Computed values

Formula  Symmetry  Functional  Volume [Å³ per atom]  expt.
LiF  Fm-3m  GGA-PBEsol  8.3  volume 8.17 Å³/atom (diffraction)